First-principles data

[r²SCAN] rhombohedral Ba-Mg-In compound BaMg₄In₂ (space group R-3m, #166): average volume per atom = 28.2 Å^3/atom
[r²SCAN] Na2CaZrO4 (space group P2/m): average volume per atom = 12.9 Å^3/atom
[r²SCAN] UNiPN (space group P4/nmm): average volume per atom = 14.1 Å^3/atom
[r2SCAN+rVV10] FrCeS2 (space group P63/mmc): average volume per atom = 32.2 Å^3/atom
[r²SCAN] monoclinic scandium manganese indium carbide (Sc₄Mn₂In₃C₃) (space group C2/c, #15): average volume per atom = 16.6 Å^3/atom
[r2SCAN+U+rVV10] orthorhombic NiPt(NH₃)₄(C₂O₄)₂·4H₂O (space group I222, #23): average volume per atom = 8.9 Å^3/atom
[r²SCAN] Zr5Ir2 (space group C2/c): average volume per atom = 21.6 Å^3/atom
[r2SCAN+rVV10] monoclinic potassium palladium phosphide (KPdP) (space group P2₁/c, #14): average volume per atom = 23.7 Å^3/atom
[r²SCAN] tetragonal Hf-Pd-Au compound HfPd₄Au₃ (space group P4/mmm, #123): average volume per atom = 16.3 Å^3/atom
[r²SCAN] Ti2TaPb (space group P4/mmm): average volume per atom = 18.7 Å^3/atom
[r²SCAN] rhombohedral La-Pd-In-Sn compound LaPd₄In₂Sn (space group R-3m, #166): average volume per atom = 20.4 Å^3/atom
[r²SCAN] TiNb2Zn (space group P4mm): average volume per atom = 16.8 Å^3/atom
[r2SCAN+rVV10] monoclinic barium actinium gallium sulfide (BaAcGaS₄) (space group P2₁/m, #11): average volume per atom = 26.5 Å^3/atom
[r2SCAN+rVV10] C32H24N2O2 (space group C2): average volume per atom = 9.7 Å^3/atom
[r²SCAN] tetragonal Er₄O₇S₃Si₂ (space group I4₁/amd, #141): average volume per atom = 14.1 Å^3/atom [lab value: volume 14.22 Å³/atom (diffraction)]
[r2SCAN+U] monoclinic calcium iron tantalum oxide (Ca₂FeTaO₆) (space group P2₁/m, #11): average volume per atom = 11.7 Å^3/atom